Simulation summary

Compound	Space group	Case	Theory	Volume [Å³ per atom]	experimental value
monoclinic Co₃NiSi₈	C2/m	uniaxially strained by -2.4% along [001]	PBE	12.9	-
tetragonal TlInAs₂	P4/mmm	-	r2SCAN	25.7	-
InGa2AsSb2	I-4m2	-	PBEsol	28.4	-
SiC	Imm2	-	GFN1-xTB (tight binding)	11.5	SiC (24-layer polytype, R3m): volume 10.37 Å³/atom (diffraction)